ordered AlP<sub>0.4</sub>As<sub>0.6</sub> in Cm, monoclinic was studied in PBEsol, where its volume equals 21.9 Å³/atom.

Within PBEsol, SrCu<sub>2</sub>Ga in R-3m, rhombohedral is found to have a volume of 20.5 Å³/atom. In experiments on SrCu2Ga (R-3m), the volume is 20.96 Å³/atom (diffraction).

theta-Al2O3 in C2/m was studied in rigid-ion Morse (force field), where its volume equals 8.9 Å³/atom. As measured, it has a volume of 9.37 Å³/atom (diffraction).

ordered Zr<sub>0.25</sub>Ti<sub>0.75</sub>Si in Pmmm, orthorhombic was studied in MACE-MPA-0 (machine-learned potential), where its volume equals 15.4 Å³/atom.

Within PBEsol, In<sub>3</sub>GaAl<sub>2</sub>P<sub>2</sub>As<sub>4</sub> in P1, triclinic is found to have a volume of 24.4 Å³/atom.

Within r²SCAN, V4Fe4BiSb3 in P-43m is found to have a volume of 16.1 Å³/atom.

Within optB88-vdW, Pt6GeSi2 in P-6 is found to have a volume of 15.4 Å³/atom.

Within MACE-MPA-0+D3(BJ) (machine-learned potential), GaAl<sub>2</sub>PAs<sub>2</sub> in Imm2, orthorhombic is found to have a volume of 21.9 Å³/atom.

Within LDA, Ti<sub>2</sub>CoCu in P2<sub>1</sub>/m, monoclinic is found to have a volume of 13.0 Å³/atom.

Within rev-vdW-DF2, MoSSe in Cm, monoclinic is found to have a volume of 19.2 Å³/atom.

Within PBEsol, Cd3SeS2 in Imm2 is found to have a volume of 25.8 Å³/atom.

HfZrGe2O8 in I-4m2 was studied in SevenNet-0 (machine-learned potential), where its volume equals 12.0 Å³/atom.

Within AM05, Nb<sub>3</sub>Bi in Pm-3n, cubic is found to have a volume of 18.6 Å³/atom.

MnFePtNi in P4mm, tetragonal was studied in MACE-MPA-0 (machine-learned potential), where its volume equals 13.3 Å³/atom.

Within Stillinger-Weber (force field), ordered CdTe<sub>0.75</sub>S<sub>0.25</sub> in P-43m, cubic is found to have a volume of 31.5 Å³/atom.

Within rev-vdW-DF2, rucklidgeite (PbBi<sub>2</sub>Te<sub>4</sub>) is found to have a volume of 34.7 Å³/atom.

Within MACE-MPA-0 (machine-learned potential), HfPtSi in Pnma is found to have a volume of 16.3 Å³/atom. When it is measured, the volume is 15.91 Å³/atom (diffraction).

Within PBEsol, IrPtSi<sub>2</sub> in P2<sub>1</sub>/m, monoclinic is found to have a volume of 14.5 Å³/atom.

NaMgF3 in Pnma was studied in SevenNet-l3i5 (machine-learned potential), where its volume equals 11.7 Å³/atom. Experimentally, it has a volume of 11.16 Å³/atom (100 K, diffraction).

rhombohedral BaTiO<sub>3</sub> was studied in PBEsol, where its volume equals 12.7 Å³/atom. Measurements on it find a volume of 12.84 Å³/atom (diffraction).

B20 CoGe in P2<sub>1</sub>3, cubic was studied in r²SCAN, where its volume equals 12.0 Å³/atom.

Mg2BiSbN4 in I-4m2 was studied in MACE-MPA-0 (machine-learned potential), where its volume equals 13.0 Å³/atom.

Within MACE-MPA-0 (machine-learned potential), ordered Ta<sub>0.5</sub>Nb<sub>0.5</sub>C in P-6m2, hexagonal is found to have a volume of 11.3 Å³/atom.

Within PBEsol, zinc-blende BP in F-43m is found to have a volume of 11.5 Å³/atom. When BP (F-43m) is measured, the volume is 11.68 Å³/atom (diffraction).

Mg<sub>3</sub>ZnS<sub>3</sub>Se in Pmm2, orthorhombic was studied in r²SCAN, where its volume equals 22.6 Å³/atom.

rock-salt LiI was studied in r²SCAN, where its volume equals 26.9 Å³/atom. Measurements on it find a volume of 27.00 Å³/atom (diffraction).

Within Stillinger-Weber (force field), Hg<sub>7</sub>Se<sub>2</sub>Te<sub>5</sub> in Cm, monoclinic is found to have a volume of 32.0 Å³/atom.

ordered CdS<sub>0.8</sub>Te<sub>0.2</sub> in R3m, rhombohedral was studied in Stillinger-Weber (force field), where its volume equals 26.5 Å³/atom.

InGa<sub>3</sub>P<sub>3</sub>As in P1, triclinic was studied in revTPSS, where its volume equals 22.2 Å³/atom.

Within PBE, Mg2TiSiO6 in Cm is found to have a volume of 10.1 Å³/atom.

Within PBE, CoCu in P4/mmm, tetragonal is found to have a volume of 11.6 Å³/atom.

Fe<sub>2</sub>PtNi<sub>9</sub> in P4/mmm, tetragonal was studied in MACE-MPA-0 (machine-learned potential), where its volume equals 11.5 Å³/atom.